DFT results

ScIrSn (F-43m, no. 216) by r2SCAN => formation energy -0.79 eV per atom
Ba2Au3Si (Pmm2, no. 25) by PET-MAD-S 1.6 (machine-learned potential) => formation energy -0.75 eV per atom
AlNbO4 (Pnc2, no. 30) by SevenNet-l3i5 (machine-learned potential) => formation energy -2.70 eV per atom
Ca4Sn6AlZn (P1) by PBEsol => formation energy -0.47 eV per atom
SrZrO3 (R-3c, no. 167) by PBEsol => formation energy -3.37 eV per atom; vs observed: SrZrO3 (orthorhombic perovskite, Pnma): formation enthalpy = -1768 kJ/mol (powder, 298.15 K, emf third-law analysis combined with binary oxide data)
SrY3Zn2 (P4/mmm) by WC (remark: doubtful: it includes the strain energy of another functional's geometry) => formation energy -0.15 eV per atom
Co4Pd (Immm) by PET-OMat-S (machine-learned potential) => formation energy 0.04 eV per atom
In4Al3PAs6 (R3m, no. 160) by optB86b-vdW (remark: doubtful: it includes the strain energy of another functional's geometry) => formation energy -0.29 eV per atom
Ta2V3Cu (R-3m) by LDA => formation energy -0.02 eV per atom
TiTaMnNi (F-43m) by HSE06 (remark: doubtful: a missing or small moment may come from starting with too little spin, or none) => formation energy 0.16 eV per atom
Mg3Y4Al (P4/mmm) by r2SCAN => formation energy -0.22 eV per atom
Mg2AuN (R3m, no. 160) by r²SCAN+rVV10 (remark: doubtful: it includes the strain energy of another functional's geometry) => formation energy -0.72 eV per atom
In4AsSb3 (Amm2, no. 38) by PBEsol => formation energy -0.09 eV per atom
HfNbNiSi3 (Amm2, no. 38) by MACE-MPA-0 (machine-learned potential) => formation energy -0.47 eV per atom
Bi3SbS4F4 (Pm) by HSE06+D3(BJ) => formation energy -1.34 eV per atom
Ti4In3 (P6/mmm) by PBEsol => formation energy -0.06 eV per atom
Sr2Mg3CdIn2Sn2 (C2, no. 5) by r2SCAN => formation energy -0.47 eV per atom
BaCuGa (P4/nmm, no. 129) by optB88-vdW (remark: doubtful: it includes the strain energy of another functional's geometry) => formation energy -0.29 eV per atom
RbLiTe (P-6m2, no. 187) by PBEsol => formation energy -0.99 eV per atom
Nb2CSe2 (R-3m, no. 166) by RPA@r²SCAN => formation energy -0.89 eV per atom
W3Mn (Fm-3m) by SevenNet-l3i5 (machine-learned potential) => formation energy 0.18 eV per atom
CuAu-ordered CuAlSe2 by LDA => formation energy -0.51 eV per atom
Hf4FeNi (P4/mmm, no. 123) by r2SCAN => formation energy -0.12 eV per atom
ZrAg5Ga (P4/mmm, no. 123) by r2SCAN => formation energy 0.16 eV per atom
BeZn5Se6 (P3m1, no. 156) by HSE06 => formation energy -0.85 eV per atom
CsBC (P-6m2, no. 187) by RPA@r²SCAN (remark: doubtful: it includes the strain energy of another functional's geometry) => formation energy 0.66 eV per atom
BaSrW2O8 (I-4) by rSCAN (remark: doubtful: it includes the strain energy of another functional's geometry) => formation energy -2.88 eV per atom
CsNaMg2As2 (P4mm) by LDA => formation energy -0.66 eV per atom
Ta2RhPd (P4/mmm, no. 123) by PET-OMat-S (machine-learned potential) => formation energy -0.39 eV per atom
Sc2GaAl3 (Pmm2, no. 25) by HSE06 (remark: doubtful: it includes the strain energy of another functional's geometry) => formation energy -0.55 eV per atom
CsRbMgSe2 (I-4m2, no. 119) by LDA => formation energy -0.98 eV per atom
TaMnRu2 (P4/mmm, no. 123) by optB86b-vdW (remark: doubtful: it includes the strain energy of another functional's geometry) => formation energy -0.21 eV per atom